Q: What does DFT-PBEsol give for trigonal ordered Cd0.75Hg0.25Te (P3m1, #156)?
A: The lowest zone-center optical phonon frequency (negative if imaginary) is 18.92 cm^-1.

Q: What does LAK give for monoclinic TiInN2 (C2/m, #12)?
A: The computed band gap Eg is 0.00 eV.

As measured, unstrained BaTiO3 (Amm2) has a volume of 12.87 Å³/atom (diffraction).
Q: What does SevenNet-l3i5 (machine-learned potential) give for orthorhombic barium titanate (Amm2, #38) (+1% biaxial strain in the (001) plane)?
A: The atomic volume is 13.8 Å^3/atom.

Q: What does DFT (r2SCAN) give for orthorhombic NiAgGa2 (Amm2, #38)?
A: The electronic DOS in a window of about ±0.2 eV centered on the Fermi energy is 0.401 states/eV per atom and the average band velocity magnitude at EF is 7.203 10⁵ m/s.

Task: estimate the DFT-PBEsol result for monoclinic PtNi3SiGe3 (Pm, #6) (-0.8% biaxial strain in the (001) plane).
Answer: unit-cell edge length a 5.318 Å, lattice parameter b 3.448 Å, c lattice constant 5.893 Å, ρ 9.485 g/cm3, mean nearest-neighbour distance 2.348 Å and shortest Ni–neighbor distance in the first coordination shell 2.303 Å

Task: estimate the PBE+SOC result for RbSnI3 (Pm-3m).
Answer: bulk modulus 15 GPa

Experimentally, CuGaSe2 (I-42d) has a band gap of 1.63 eV (chalcopyrite, 298 K, one of two listed values).
Q: What does DFT-PBE give for chalcopyrite copper gallium diselenide (I-42d, #122) (remark: doubtful: the gap is so narrow that the bands may be crossed or inverted)?
A: The computed band gap Eg is 0.14 eV.

Q: What does PET-OMat-S (machine-learned potential) give for monoclinic CrGa4 (C2/m, #12) (remark: doubtful: it relaxed to a cell whose proportions differ from the given one's by over 8%)?
A: The Hill shear modulus is 29.37 GPa, the Hill-averaged Young's modulus is 80.56 GPa, the Poisson's ratio from the Hill-averaged bulk and shear moduli is 0.371, the longitudinal acoustic velocity (polycrystalline average) is 4.454 km/s, the speed of sound (shear waves, polycrystal) is 2.015 km/s and the Debye temperature from elastic wave velocities is 273.1 K.

When Sr2MgWO6 (I4/m) is measured, a = 5.588, c = 7.945 Å (295 K, powder diffraction).
Task: estimate the DFT-PBEsol result for tetragonal strontium magnesium tungstate.
Answer: unit-cell edge length a 5.556 Å, c lattice constant 7.970 Å, ρ 6.472 g/cm3, mean nearest-neighbour distance 2.070 Å, shortest O–neighbor distance in the first coordination shell 1.923 Å and first-shell O bond distance (max.) 2.058 Å

Task: estimate the DFT-PBEsol result for gray antimony (Sb) (-1.5% biaxial strain in the (0001) plane).
Answer: lowest zone-center optical phonon frequency (negative if imaginary) 104.0 cm^-1

Q: What does DFT-PBE give for trigonal AgPd (P3m1, #156) (-1.2% biaxial strain in the (11-20) plane)?
A: The electronic DOS in a window of about ±0.2 eV centered on the Fermi energy is 0.737 states/eV per atom, the average band velocity magnitude at EF is 4.203 10⁵ m/s, the strain energy is 2.715 meV per atom and the average in-plane stress (tensile positive) is -2.163 GPa.

Measurements on HfC (Fm-3m) at ambient pressure find a = 4.64 Å. Measurements on HfC (rocksalt, Fm-3m) at ambient pressure find a density of 12.3 g/cm³ (298 K).
Task: estimate the DFT-PBEsol result for rock-salt HfC (Fm-3m) (at 10 GPa).
Answer: unit-cell edge length a 4.550 Å, ρ 13.44 g/cm3, mean nearest-neighbour distance 2.275 Å, shortest C–neighbor distance in the first coordination shell 2.275 Å, first-shell C bond distance (max.) 2.275 Å and dilatation ΔV/V -3.578 %

Task: estimate the MACE-MPA-0 (machine-learned potential) result for rhombohedral Li2SbNbO6 (R-3, #148) (+1.5% uniaxial strain along [0001]).
Answer: lowest zone-center optical phonon frequency (negative if imaginary) 141.3 cm^-1

Task: estimate the DFT-PBE result for hexagonal Cu5Co3 (P-6m2, #187) (at 8 GPa).
Answer: electronic DOS in a window of about ±0.2 eV centered on the Fermi energy 1.126 states/eV per atom, degree of spin polarisation around EF -72.91 % and largest atomic spin magnetic moment 1.598 μB

Q: What does DFT (LDA) give for trigonal zirconium diselenide (P-3m1, #164) (at 3 GPa)?
A: The electronic DOS in a window of about ±0.2 eV centered on the Fermi energy is 0.107 states/eV per atom.

Task: estimate the DFT (r2SCAN) result for rhombohedral ordered Ga0.8Al0.2As0.4Sb0.6 (R3m, #160) (remark: doubtful).
Answer: electronic DOS in a window of about ±0.2 eV centered on the Fermi energy 0.019 states/eV per atom